Calculated properties

antifluorite Rb<sub>2</sub>Se (No. 225), under an applied pressure of 2 GPa | DFT-PBEsol | bulk modulus: 24 GPa
LuNi2B2C (I4/mmm) | DFT-PBEsol | phonon-limited resistivity at 300 K: 39.4 μΩ cm; vs measured: resistivity = 47 μΩ cm (single crystal, 300 K)
rock-salt SrO | SCAN | formation energy: -3.05 eV per atom; vs measured: formation enthalpy = -592 kJ/mol (298 K, Kubaschewski thermochemical tables)
LiBr (No. 216) | DFT-PBEsol | calculated smallest direct gap: 4.859 eV; vs measured: LiBr (Fm-3m): band gap = 7.6 eV
CuIr (No. 123) | MACE-MPA-0 (machine-learned potential) (remark: without LO-TO splitting) | highest zone-center phonon: 209 cm⁻¹
TiWC (P3m1) | revPBE | density of states within about 0.2 eV of the Fermi level: 0.321 states/eV per atom | mean Fermi velocity: 2.180 10⁵ m/s
Mg<sub>4</sub>K<sub>4</sub>Sb<sub>3</sub>P (No. 107) | rev-vdW-DF2 | electron effective mass: 0.15 electron masses
Bi<sub>2</sub>O<sub>2</sub>S (No. 164) | DFT-PBE | calculated band gap: 1.63 eV
zinc-blende SiGe, biaxial ε<sub>∥</sub> = +1%, (001) plane | BLYP | hole mass (harmonic mean over directions): 0.072 m_e | energy relative to the unstrained cell: 1.750 meV/atom | mean in-plane stress, positive in tension: 1.272 GPa
hexagonal WC (P-6m2), -2.4% uniaxial strain along [0001] | DFT-PBEsol | volume: 10.1 Å³ per atom; vs measured: unstrained WC (P-6m2): volume = 10.38 Å³/atom (diffraction)
B<sub>2</sub>AsN (No. 115) | PET-OMat-S (machine-learned potential) | volume: 9.7 Å³ per atom
hexagonal close-packed Mg | DFT-PBE | resistivity times mean free path, ρλ (in the basal plane): 9.640 10⁻¹⁶ Ω m² | resistivity times mean free path, ρλ (along c): 8.986 10⁻¹⁶ Ω m²